{"compound": "NiIn₂O₄", "space_group": "Imma", "system": "lattice fixed to that of NiGa₂O₄", "method": "HSE06", "maximum spin magnetic moment on a single atom [μ_B]": 1.646}
{"compound": "Pt₃PdNi₄", "space_group": "P4mm", "method": "PBEsol+SOC", "DOS within ~0.2 eV of EF [states/eV per atom]": 1.581, "maximum spin magnetic moment on a single atom [μ_B]": 0.730, "maximum absolute site-resolved orbital moment m_orb [μ_B]": 0.070}
{"compound": "1T-NbTe₂", "method": "rVV10", "volume per atom [Å³/atom]": 28.1, "lab value": "NbTe2 (C2/m): volume 26.20 Å³/atom (diffraction)"}
{"compound": "Cd₂Hg₂ZnSe₅", "space_group": "I4̄m2", "system": "+2% uniaxial deformation along [001], cell otherwise fixed", "method": "PBEsol", "total energy per atom referenced to zero strain [meV atom⁻¹]": 1.980, "applied uniaxial stress (σ > 0 for tension) [GPa]": 1.315}
{"compound": "Mn₂FePd₆", "space_group": "Fmmm", "method": "PBEsol", "remark": "not the ground state", "lattice parameter a [Å]": 3.917, "b lattice parameter [Å]": 11.01, "length of lattice vector c [Å]": 11.79, "ρ [g/cm3]": 10.51, "average nearest-neighbour interatomic distance [Å]": 2.620, "distance from manganese to the closest atom in its first coordination shell [Å]": 2.613}
{"compound": "Y₃P₂Bi", "space_group": "P3̄m1", "system": "at a pressure of 4 GPa", "method": "PBEsol", "theoretical band-gap energy [eV]": 0.00}
{"compound": "Ag₂CuInS₄", "space_group": "Ama2", "method": "r2SCAN", "E_f [eV/atom]": -0.30}
{"compound": "KLa₂MnO₅", "space_group": "Immm", "system": "++− spin pattern", "method": "PBEsol", "DOS within ~0.4 eV of EF [states/eV per atom]": 0.231, "DOS spin polarization near EF [%]": 14.05, "maximum spin magnetic moment on a single atom [μ_B]": 3.168, "relative total energy (ferromagnetic start = 0) [meV per Mn atom]": 67.39}